How well do first-principles methods describe Na2Li2B2O5 (Cmcm)?

Volume: measured: 10.07 Å³/atom (296 K, diffraction) | calculated: DFT (r2SCAN) 9.93 Å³/atom